First-principles data

crystal; symmetry; method; volume per atom [Å³/atom]; lab value
La2AuGe2; C2/m; r²SCAN; 25.3; -
Sn4Au3CuCa2; P-4m2; r²SCAN; 23.5; -
Cu4Pt7Pd; P-3m1; r²SCAN; 14.2; -
ordered Ba0.5Ca0.5ZrO3; P4/mmm; r²SCAN; 14.4; -
SrCa3Au2; Pmc21; r²SCAN; 30.1; -
PtPbBr6; C2/c; r²SCAN+rVV10; 29.6; -
Al7Ir2Mg3; C2/c; r²SCAN; 17.9; -
GdCdSbO; P4/nmm; r²SCAN; 21.6; -
PdAgCl2F4; P-1; r²SCAN; 16.0; -
OsAg3Br6Cl2; C2/m; r²SCAN+rVV10; 26.3; -
Sn4Zr3La2; P2_1/c; r²SCAN; 26.5; -
C18H10O3S3; P-1; r²SCAN+rVV10; 10.8; -
GaCaIO6; P-31c; r²SCAN; 12.6; -
EuSr2TeO6; P2_1/c; r²SCAN; 14.8; -
AlFePt2; Pmmm; r²SCAN; 14.1; -
NiRh2Sn4; R-3m; r²SCAN; 19.5; -
NbNi12Ga3; P4/mmm; r²SCAN; 11.3; -
SnCl4·3H2O; P21/c; r²SCAN+rVV10; 14.3; volume = 14.96 Å³/atom (150 K, diffraction)
ordered BaPd3Sb0.5As0.5; R-3m; r²SCAN; 23.0; -
NbTi3N; Pm-3m; r²SCAN; 14.5; -
AuSr3Ba; Pm-3m; r²SCAN; 48.9; -
Au4Sn2BiSb; I4/mmm; r²SCAN; 23.7; -
Al2Ti2Mg; P4/mbm; r²SCAN; 17.6; -
Cu4Sc3Si4; Immm; r²SCAN; 15.5; -